Computed values

Sc2GaAlN4 (P4/mmm)
functional: DFT-PBEsol
a: 3.060 Å
unit-cell parameter c: 8.718 Å
volumetric mass density: 4.935 g/cm^3
mean nearest-neighbor separation: 2.137 Å

Cs6OCl4 (R-3c)
functional: DFT-PBE
a: 13.56 Å
unit-cell parameter c: 16.92 Å
volumetric mass density: 3.535 g/cm^3
mean nearest-neighbor separation: 3.126 Å
minimum distance from Cs to its nearest neighbors: 2.873 Å
longest Cs–X distance (X = first-shell neighbor): 2.873 Å
experiment: a = 13.247, c = 16.58 Å (diffraction)

NbMoRuCo (Pmmm), +2.4% biaxial strain in the (001) plane
functional: DFT-PBE
a: 3.806 Å
lattice constant b: 4.016 Å
unit-cell parameter c: 3.815 Å
volumetric mass density: 9.934 g/cm^3
mean nearest-neighbor separation: 2.695 Å
minimum distance from Co to its nearest neighbors: 2.695 Å

ordered WSe0.5Te1.5 (P3m1), -4.5% uniaxial strain along [1-100]
functional: rev-vdW-DF2
a: 3.368 Å
unit-cell parameter c: 13.97 Å
volumetric mass density: 9.771 g/cm^3
mean nearest-neighbor separation: 2.647 Å
minimum distance from Te to its nearest neighbors: 2.699 Å
longest Te–X distance (X = first-shell neighbor): 2.737 Å